Computed values

When SnGe2Br6 [C2/m] is calculated with optB88-vdW (remark: doubtful: it includes the strain energy of another functional's geometry), the formation energy is -0.9 eV per atom.

When monoclinic SnTi₂S₆ [C2/m] (at the lattice parameters of SnTi₂Se₆) is calculated with r²SCAN+rVV10, the mean distance to the nearest neighbour is 2.438 Å and the mean distance from the S site to its 3 nearest neighbours is 2.521 Å.

We ran DFT-HSE06 on trigonal ordered Cd₀.₇₅Zn₀.₂₅S₀.₂₅Te₀.₇₅ [P3m1] and found that its calculated smallest direct gap is 1.156 eV.

When orthorhombic ordered In₀.₅Ga₀.₅P₀.₂₅As₀.₇₅ [Pmm2] is calculated with DFT-PBEsol (remark: without LO-TO splitting), the highest zone-center phonon frequency is 324 cm⁻¹.

We ran PET-OMAD-S (machine-learned potential) on monoclinic BeZn₃SeTe₃ [Cm] and found that its lowest optical phonon at the zone centre (negative if imaginary) is 42.19 cm⁻¹.

When NaK3TiS4 [P-43m] is calculated with DFT-PBEsol (remark: doubtful), the hole mass (harmonic mean over directions) is 4.846 m_e.

When Ti3Cu [P4/mmm] is calculated with DFT-PBEsol, the lowest optical phonon at the zone centre (negative if imaginary) is 142.5 cm⁻¹.

We ran optB88-vdW on trigonal TiSi₂C₃ [P3m1] and found that its hole mass (harmonic mean over directions) is 0.795 m_e.

We ran r²SCAN+SOC on AuIn3Sb2Te2 [P-4m2] and found that its volume is 34 Å³ per atom.

We ran DFT-PBEsol on tetragonal Cs₂TlTaSe₄ [I-42m] and found that its mean electron effective mass is 0.93 electron masses.

When Sr2CrWO6 [I4/m] is calculated with MACE-MPA-0 (machine-learned potential), the lowest optical phonon at the zone centre (negative if imaginary) is -45.69 cm⁻¹.

We ran PET-OMat-S (machine-learned potential) on ScTiAu2 [P4/mmm] and found that its volume is 19 Å³ per atom.

We ran DFT-HSE06 on monoclinic ZnCd₂Se₃ [Cc] and found that its calculated smallest direct gap is 1.750 eV. Experimentally, ZnCd2Se3 (alloy, P63mc) has a band gap of 1.99 eV (295 K, photoluminescence).

We ran DFT (LDA) on Al5Zn [P-6m2] and found that its volume is 15 Å³ per atom.

When Hf3Mo2WN6 [R32] is calculated with BEEF-vdW, the volume is 13 Å³ per atom.

When monoclinic ordered In₀.₅Ga₀.₅As [Cm] (-0.75% equibiaxial strain in (001)) is calculated with DFT-r2SCAN, the energy relative to the unstrained cell is 1.039 meV/atom and the mean in-plane stress, positive in tension is -0.878 GPa.

When monoclinic ordered Ba₁.₅Sr₀.₅GeSe₄ [Pm] is calculated with DFT (LDA) (remark: doubtful: it includes the strain energy of another functional's geometry), the formation energy is -1.3 eV per atom.

When fergusonite yttrium niobate [C2/c] is calculated with DFT-r2SCAN (remark: without LO-TO splitting), the highest zone-center phonon frequency is 810 cm⁻¹. In the lab, YNbO4 (C2/c) shows a highest zone-centre phonon of 832 cm⁻¹ (M fergusonite (monoclinic), Raman-active modes only, Raman spectroscopy).

We ran DFT (LDA) on cubic Co₇Cu [Fm-3m] and found that its volume is 10 Å³ per atom.

When trigonal Hg₃Be₅S₅Se₃ [P3m1] is calculated with PET-MAD-S 1.6 (machine-learned potential), the volume is 19 Å³ per atom.

When hexagonal AgSn₂ [P6₃/mmc] is calculated with DFT-PBEsol, the density of states within about 0.2 eV of the Fermi level is 0.402 states/eV per atom, the Drude plasma energy (mean over directions) is 8.069 eV, the Drude plasma energy (in the basal plane) is 8.031 eV, the Drude plasma energy (along c) is 8.142 eV, the resistivity times mean free path, ρλ (mean over directions) is 9.133 10⁻¹⁶ Ω m² and the resistivity times mean free path, ρλ (in the basal plane) is 9.216 10⁻¹⁶ Ω m².

When tetragonal ZrNi₂Cu [I-4m2] is calculated with DFT (LDA), the density of states within about 0.2 eV of the Fermi level is 0.274 states/eV per atom and the mean Fermi velocity is 5.758 10⁵ m/s.

We ran r²SCAN+D3(BJ) on InGaSSe [R3m] and found that its volume is 25 Å³ per atom.

We ran optB88-vdW on Y2TaNbSi2 [P-4m2] and found that its formation energy is -0.6 eV per atom.